{"formula": "La2CuAsS5", "sg": "Ima2", "case": "on the lattice of La2CuSbS5", "xc": "PBEsol", "softest optical mode frequency at q = 0 (negative if unstable) [cm-1]": 10.20}
{"formula": "Zr3Te2", "sg": "I4/mmm, tetragonal", "xc": "HSE06+D3(BJ)", "softest optical mode frequency at q = 0 (negative if unstable) [cm-1]": 75.95}
{"formula": "Ca2TlInBr5Cl", "sg": "P1, triclinic", "xc": "MGGAC", "electron band mass [mₑ]": 0.86}
{"formula": "PdAu2Cu9", "sg": "P-3m1, trigonal", "xc": "PBEsol", "calculated VBM–CBM gap [eV]": 0.00}
{"formula": "ScGaAl3As5", "sg": "Imm2", "xc": "PBEsol", "remark": "doubtful", "mean electronic dielectric constant ε∞": 10.56, "zero-frequency electronic refractive index (directional average)": 3.250}
{"formula": "half-Heusler YNiSb", "xc": "PBEsol", "remark": "without LO-TO splitting", "top zone-centre optical mode [cm-1]": 202}
{"formula": "Ga4NPAs2", "sg": "Amm2, orthorhombic", "xc": "PET-MAD-S 1.6 (machine-learned potential)", "softest optical mode frequency at q = 0 (negative if unstable) [cm-1]": 68.63}
{"formula": "LiMgPdSn-type CrFeCoGa", "xc": "PET-OMat-S (machine-learned potential)", "bulk modulus B0 [GPa]": 176}
{"formula": "LaScCu2O2Te2", "sg": "P4mm, tetragonal", "xc": "HSE06", "V/N [Å³ per atom]": 18.8}
{"formula": "LiGaSnS4", "sg": "I-4, tetragonal", "xc": "PBEsol", "hole effective mass (harmonic mean over directions) [mₑ]": 0.806, "VRH shear modulus G [GPa]": 15.50, "Young's modulus (Voigt–Reuss–Hill average) [GPa]": 39.05, "elastic stiffness c11 [GPa]": 38.92, "elastic stiffness c12 [GPa]": 12.58}
{"formula": "In2GaAlSb2P2", "sg": "P1", "xc": "PBEsol", "hole effective mass (harmonic mean over directions) [mₑ]": 0.106, "VRH shear modulus G [GPa]": 31.46, "Young's modulus (Voigt–Reuss–Hill average) [GPa]": 80.34, "maximum zone-centre vibrational frequency of the computational cell [cm-1]": 411.3, "mixing energy relative to In2GaAlP4 and In2GaAlSb4 in the I-4 structure [meV atom⁻¹]": 25.08, "ν (Hill average)": 0.277}
{"formula": "orthorhombic Cu2GeSe3", "sg": "Imm2", "case": "-1% biaxial strain in the (001) plane", "xc": "BEEF-vdW", "V/N [Å³ per atom]": 22.8, "experiment": "unstrained Cu2GeSe3 (Cc): volume 21.48 Å³/atom (293 K, diffraction)"}